First-principles data

Compound & Symmetry & Theory & Volume [Å^3/atom] & observed \\
\hline
hexagonal La-In compound La$_3$In & No. 194 & LDA & 29.7 & La3In (Pm-3m): volume 32.88 Å³/atom (diffraction) \\